DFT results

Compound  Space group  System  Method  Remark  Result  measured
CdPbF₄  P4/mmm  under an applied pressure of 5 GPa  HSE06  -  theoretical bandgap 4.5 eV  -
Mn₂SnF₆  P3̄1m  -  HSE06  -  largest on-site spin moment 4.645 μB  -
M-type TaLuO₄  -  (001) in-plane biaxial strain of -1%  HSE06  -  mean atomic volume 12 Å³/atom  unstrained TaLuO4 (P2/c): volume 11.92 Å³/atom (diffraction)
Sr2Au3ZnGa4  P-4m2  -  WC  doubtful: it includes the strain energy of another functional's geometry  formation enthalpy -0.6 eV/atom  -
ordered In₀.₄Ga₀.₆P  Imm2  (100) in-plane biaxial strain of +0.8%  r2SCAN  -  harmonic mean of the directional hole effective masses 0.236 m_e; energy relative to the unstrained structure 1.513 meV/atom; mean in-plane normal stress in the tension-positive convention 1.344 GPa  -
Zr₂Hf₂S₇Se  P3m1  +2% strain along the [0001] axis, no transverse cell relaxation  HSE06+D3  -  electron band mass 0.64 m_e  -
Be₂MgS₃  Cc  -  r2SCAN  -  median energy of optical transitions 7.771 eV  -
CsLiTeBr4Cl2  C2  -  evGW0@r²SCAN  -  theoretical bandgap 4.7 eV  -